Computed values

crystal & space group & system & functional & remark & calculated band gap [eV] & experiment \\
\hline
Ga₇AlAs₇Bi & R3m & - & HSE06 & - & 0.00 & - \\
SrMgO2 & P4/nmm & on the lattice of BaMgO2 & GW (G0W0 from r2SCAN) & - & 4.71 & - \\
Li3NbO4 & I4/mmm & at 6 GPa & r2SCAN & - & 1.62 & - \\
Nb₄SnC₂P & P6̄m2 & - & HSE06 & - & 0.00 & - \\
Ti₂PtAu & P4/mmm & - & optB86b-vdW & - & 0.00 & - \\
BaSrICl3 & R3m & - & r2SCAN & - & 5.33 & - \\
MgGa2SiP4 & I-42m & on the lattice of MgGa2SiAs4 & DD-r2SCANH & - & 1.97 & - \\
RbK₅P₂ & P3m1 & +1.5% biaxial strain in the (0001) plane & HSE06 & - & 0.70 & - \\
Fe3GaN & Pm-3m & - & HSEsol & doubtful & 0.24 & - \\
HfOs₄Pt & F4̄3m & - & HSE06 & - & 0.00 & - \\
YInS3 & Pnma & - & HSE06 & - & 2.62 & - \\
Lu3TaN4 & Cmmm & - & HSE06 & - & 0.00 & - \\
Mg₆La₄AgAu & Fmm2 & - & PBEsol+D3(BJ) & - & 0.00 & - \\
Mg2Cd2Hg2TeS5 & C2 & +3% uniaxial strain along [010] & HISS & - & 1.95 & - \\
SeO₂ & Ama2 & - & LDA & - & 3.40 & - \\
Sc6AlN7 & Immm & +1.6% biaxial strain in the (001) plane & HSE06 & - & 1.14 & - \\
Ba₂ZrPbO₆ & Fm3̄m & -1% uniaxial strain along [111] & MS0 & - & 2.56 & - \\
GaBiO₄ & Cmmm & - & HISS & - & 2.41 & - \\
CsRb₃Fe₂O₄ & Amm2 & - & BEEF-vdW & - & 0.00 & - \\
Ir₄Pd & I4/m & - & HSE06 & - & 0.00 & - \\
NbAs & I4₁md & +3.6% shear strain between [100] and [001] & HSE06 & - & 0.00 & unstrained NbAs (I41md): band gap = 0 eV (a metal, no gap) \\
MgZrPd₂ & P4/mmm & - & LDA+SOC & - & 0.00 & - \\
AgI & Cmme & - & HSE06+D3(BJ) & - & 3.07 & AgI (phase not stated): band gap = 2.8 eV (direct) \\
SrMgPtGe₂ & I4̄m2 & +2.25% biaxial strain in the (001) plane & WC & - & 0.00 & - \\
NaKCl₂ & R3̄m & - & HSE12s & - & 6.49 & - \\
HfZr₃Ir₄As₄ & P4̄3m & - & HSE06 & - & 0.94 & - \\
delta-Ga₂O₃ & - & at 6 GPa & M08-HX & - & 8.17 & Ga2O3 (monoclinic, C2/m) at ambient pressure: band gap = 4.9 eV \\
h-BN & P6₃/mmc & - & HSE06 & doubtful: the step to a band edge, which was taken from another method's bands, may not hold here & 5.55 & band gap = 5.8 eV (hexagonal (h-BN), reflection) \\
MgZn₄Se₂Te₃ & I4̄m2 & -2.4% uniaxial strain along [001] & HSE06 & - & 2.15 & - \\
Ca4LaYSe6 & C2/m & - & r2SCAN & - & 0.00 & - \\
BiSc3S2Te4 & R3m & - & LDA & - & 0.37 & - \\
MgLu₂Al₇ & P4̄m2 & - & HSE06 & - & 0.00 & - \\